r2SCAN predicts that SrPdGa (P63/mmc) has an average Bader volume of Sr of 20.0 Å3, an average Bader volume of Pd of 30.2 Å3 and an average Bader volume of Ga of 23.5 Å3. r2SCAN+rVV10 gives Cs$_{2}$Na$_{2}$ZrTe$_{4}$ (C222) an occupied Te 5p band centre relative to the VBM of -1.39 eV. HSE06 gives K$_{2}$FeMo$_{2}$O$_{8}$·2H$_{2}$O (P$\bar{1}$) a computed bandgap energy of 3.03 eV. r2SCAN predicts that MgPt$_{2}$In (Pmm2) has an electronic density of states N(E$_{F}$) with SO coupling of 0.26 per eV per atom. r2SCAN+U gives Na$_{4}$NiTeO$_{6}$ (P$\bar{1}$) a V/N of 11.4 A^3/atom. Experimentally, Na4NiTeO6 (P-1) has a volume of 11.50 Å³/atom (293 K, diffraction). r2SCAN+rVV10 gives Ba$_{4}$BiSbN (I4mm) a ρλ product along the least favorable axis of 249 ×10⁻¹⁶ Ω m² and a transport spin polarization P$_{t}$ of -68 %. r2SCAN predicts that Sc6Rh5Ag (Immm) has a wavelength of the reflectance dip of 430 nm and a minimum reflectance of the dip of 29 %. r2SCAN predicts that CsNaZn3O4 (Cm) has an E_above_hull of 20 meV atom⁻¹, a cohesive energy E$_{c}$ of 3.49 eV per atom and a calculated density of 5.41 g cm⁻³. r2SCAN predicts that ZnSn(BO$_{3}$)$_{2}$ (R$\bar{3}$) has an elastic stiffness C11 of 352 GPa, an elastic stiffness C12 of 133 GPa, an elastic stiffness C13 of 100 GPa, an elastic stiffness C33 of 212 GPa, an elastic stiffness C44 of 57.2 GPa and an elastic stiffness C14 of 14.5 GPa. r2SCAN gives the 119Sn Mössbauer spectrum of half-Heusler TiIrSn a Sn isomer shift δ (vs. CaSnO$_{3}$ or SnO$_{2}$) of 1.47 mm/s and a Sn quadrupole splitting of 0.00 mm/s. r2SCAN+rVV10 gives C$_{4}$H$_{2}$N$_{3}$S$_{2}$ (P$\bar{1}$) an effective mass m$_{n}$* for electrons 6° away from the a axis of 1.4 m_e, a conduction-band effective mass 16° off the ac-plane normal of 3.2 m_e and an electron effective mass m$_{e}$* at 5° from the (001) normal of 5.0 m_e. r2SCAN predicts that Y$_{4}$MgRh (F$\bar{4}$3m) has a n(Y 4d) per atom summed over filled states of 2.1, an yttrium 4d band centre (filled states only, Fermi level at zero) of -1.34 eV, a n(Rh 4d) per atom summed over filled states of 8.4 and a rhodium 4d band centre (filled states only, Fermi level at zero) of -2.64 eV. r2SCAN+rVV10 shifted to the HSE06 gap gives C$_{4}$H$_{8}$N$_{10}$O$_{2}$ (P$\bar{1}$) a computed blueshift of the absorption onset from the bandgap of 0.09 eV, a photon energy hν at the 10 per micron onset of direct absorption of 3.30 eV, a direct absorption coefficient at 589 nm of 0.00 per μm and an ideal solar cell efficiency for a 0.5 μm thick absorber with direct absorption only of 2.9 %. r2SCAN+rVV10 gives Mg$_{2}$Ga$_{2}$Se$_{4}$S (P$\bar{3}$m1) a computed bandgap energy of 1.15 eV. r2SCAN shifted to the HSE06 gap predicts that GdAgO$_{2}$ (P6$_{3}$/mmc) has a refractive index at 589 nm (E ⊥ c) of 2.21 and a refractive index n in the crystallographic c direction at λ = 589 nm of 2.12. r2SCAN gives MgGa5 (C2/m) an absorption cross section per unit volume of a small sphere in water from 400 to 700 nm of 3.9 μm²/μm³ and an absorption cross section per unit volume of a small sphere in water from 700 to 1350 nm of 0.99 μm²/μm³. r2SCAN+rVV10 gives In2SiTe6 (C2/c) an elastic stiffness C11 of 62.3 GPa, an elastic stiffness C12 of 18.7 GPa, an elastic stiffness C13 of 14.4 GPa, an elastic stiffness C22 of 27.7 GPa, an elastic stiffness C23 of 10.0 GPa and an elastic stiffness C33 of 17.0 GPa. r2SCAN gives LiZrSe$_{2}$ (P$\bar{3}$m1) (remark: metallic, and in good metals electrons carry most of the heat) a B/G of 1.47, a longitudinal speed of sound of 4.51 km/s, a transverse acoustic velocity of 2.70 km/s, an average elastic wave velocity v$_{m}$ of 2.99 km/s, a θ$_{D}$ of 326 K and a minimum lattice thermal conductivity of 0.74 W/(m K). r2SCAN gives Hf$_{2}$Ti$_{3}$Ni$_{2}$ (C2/m) a fractional change in magnetic moment per fractional change in volume of 1.68 and a bulk modulus (K) of 134 GPa. r2SCAN+U gives SrCa$_{2}$VF$_{8}$ (P2/m) a magnetisation μ$_{0M}$ of 0.21 T. r2SCAN+rVV10 gives C6H11ClNO2Rh (P-1) a n(N 2p) per atom summed over filled states of 3.8, an occupied N 2p band centre relative to the VBM of -5.54 eV, a n(H 1s) per atom summed over filled states of 0.7, an occupied H 1s band centre relative to the VBM of -5.09 eV, a n(Rh 4d) per atom summed over filled states of 7.9 and an occupied Rh 4d band centre relative to the VBM of -2.00 eV. r2SCAN predicts that CaCrFeP$_{2}$ (I$\bar{4}$m2) has a fractional change in magnetic moment per fractional change in volume of 1.00 and a bulk modulus (K) of 54.1 GPa. r2SCAN gives Mg$_{8}$CuAg$_{2}$ (C2/m) a D(E$_{F}$) of 0.30 per eV per atom. r2SCAN predicts that CaMg$_{8}$Ir$_{4}$ (I4/mmm) has an electronic density of states N(E$_{F}$) with SO coupling of 0.50 per eV per atom and a cohesive energy including spin-orbit coupling of 3.52 eV per atom.